First-principles data

When half-Heusler MgAgSb is calculated with DFT (r2SCAN), the enthalpy of formation is -0.27 eV/atom. We ran DFT (r2SCAN) on a dilute P solute in Nb48 P1 Si15 (space group P1) and found that its enthalpy of solution of the dopant is -3.04 eV, its E_sol(dopant) at the solubility limit is -0.13 eV, its volume change per dopant atom is -2.3 Å3 and its E_b (solute–vacancy) is 0.05 eV. We ran HSEsol on Ge7 In16 Mg1 Te32 (space group I-4) and found that its computed electronic band gap is 0.96 eV. We ran DFT (r2SCAN) on C2 Sc1 Zr1 (space group R-3m) and found that its B_0 is 190 GPa. When Ge1 Se4 Sr2 (space group Ama2) is calculated with r2SCAN+rVV10, the computed minimum direct band gap is 2.12 eV. As measured, Ge1 Se4 Sr2 (Ama2) has a band gap of 2.0 eV (optical). We ran DFT (r2SCAN) on CrB-type NbB (nonmagnetic calculation) and found that its atomic volume is 11.4 A^3/atom. In experiments on NbB (Cmcm), the volume is 11.39 Å³/atom (diffraction). We ran r2SCAN+rVV10 on the (110) surface of Al2 Ir1 O6 (space group P4_2/mnm) and found that its electron work function is 6.93 eV. When the (10-10) surface of Ga1 La3 Mn1 Se7 (space group P6_3) is calculated with the study of adsorption in HSE06 (starting from r2SCAN+rVV10's structures), the H adsorption energy (HSE06) is 0.61 eV. We ran r2SCAN+rVV10 on the (20-1) surface of Cu2Ga2Te3S (space group C2) and found that its surface energy is 0.57 J/m². We ran DFT (r2SCAN) on Nb2O3 (space group C2/c) and found that its mass per unit volume is 6.87 g/cm3, its E_hull (compound itself excluded from the hull) is 39 meV atom⁻¹, its E_coh per atom is 6.82 eV/atom and its DOS(E_F) is 0.22 per eV per atom. When Cu1 O28 P8 Zr3 (space group P1) is calculated with DFT (r2SCAN), the enthalpy of formation is -2.51 eV/atom. When the (111) surface of Heusler CuAuZn2 (space group Fm-3m) is calculated with DFT (r2SCAN), the surface energy is 1.18 J/m². We ran r2SCAN+rVV10 on the (10-10) surface of Al1 N1 V2 (space group P6_3/mmc) and found that its electron work function is 4.05 eV. We ran r2SCAN+U on Li3NiMn3O8 (space group P-1) and found that its B_0 is 115 GPa. We ran DFT (r2SCAN) on the (0001) surface of dhcp La (space group P6_3/mmc) (slab: large) and found that its E_ads(H) from r2SCAN is -0.87 eV, its CH3 adsorption energy (r2SCAN) is -0.04 eV and its ΔE(H*) − ΔE(CH3*) computed with r2SCAN is -0.84 eV. When the (111) surface of Ag3 Pt1 (space group Pm-3m) is calculated with DFT (r2SCAN), the surface energy is 1.08 J/m². We ran the study of doping limits (r2SCAN, against HSE06's band edges) on Ca1 O6 Sn1 Ti2 (space group Pmn2_1) and found that its n-type Fermi-level limit below E_C is 1.04 eV. We ran DFT (r2SCAN) on Cu1 Ge1 Tb1 (space group P6_3mc) and found that its enthalpy of formation is -0.78 eV/atom. When the (100) surface of orthorhombic CuS is calculated with DFT (r2SCAN), the r2SCAN-calculated energy of nondissociative adsorption of H2O is -0.53 eV. When the (10-1) surface of Ba2SiTe4 (space group P21/m) is calculated with r2SCAN+D3, the VBM depth below vacuum (semi-local functional) is 4.13 eV and the χ (semilocal DFT) is 2.67 eV. When the (001) surface of Ag5 In1 Y12 (space group Immm) is calculated with DFT (r2SCAN), the surface energy is 1.09 J/m². We ran r2SCAN+rVV10 on Sr2Cu2In (space group R-3m) and found that its average surface energy γ_avg of the Wulff particle is 0.61 J/m², its proportion of the equilibrium particle surface occupied by the dominant facet type is 42 %, its degree of flatness of the equilibrium particle shape is 2.027, its elongation of the crystal's equilibrium form is 1, its sphericity of the equilibrium crystal shape is 0.86 and its nanoparticle formation energy (size 5 nm) is 0.003 eV/atom. We ran DFT (r2SCAN) on the (110) surface of Co2 Fe1 Si1 (space group Fm-3m) (slab: large) and found that its E_ads(O) from r2SCAN is -0.55 eV. We ran DFT (r2SCAN) on Cu1 Ge4 O12 Tb2 (space group P-1) and found that its mass per unit volume is 5.68 g/cm3 and its E_hull (compound itself excluded from the hull) is 21 meV atom⁻¹. When Ca2 Ga1 Ni16 (space group R3m) is calculated with DFT (r2SCAN), the mass per unit volume is 7.63 g/cm3, the E_hull (compound itself excluded from the hull) is 29 meV atom⁻¹, the E_coh per atom is 4.37 eV/atom and the DOS(E_F) is 1.02 per eV per atom. We ran DFT (LDA) on the (110) surface of CaB4 (space group P4/mbm) and found that its surface energy is 2.44 J/m². We ran DFT (r2SCAN) on the (100) surface of Cu5 Ga3 La2 (space group Ibam) and found that its electron work function is 2.50 eV. When the (221) surface of Nb1 Tc2 Ti1 (space group Fm-3m) is calculated with DFT (r2SCAN), the electron work function is 4.00 eV. We ran r2SCAN+rVV10 on Cd1 Ga1 Sb1 Se1 (space group R3m) and found that its atomic volume is 28.4 A^3/atom. We ran hybrid DFT (HSE06) on Ba24 In1 O60 Sc23 (space group Pm) and found that its computed electronic band gap is 4.18 eV. When Ca2 Ni1 O6 Te1 (space group P2_1/c) is calculated with r2SCAN+U+rVV10, the enthalpy of formation is -2.25 eV/atom. When the (101) surface of Cu1 Hf2 Si4 (space group Cmcm) is calculated with DFT (PBEsol), the surface energy is 2.05 J/m².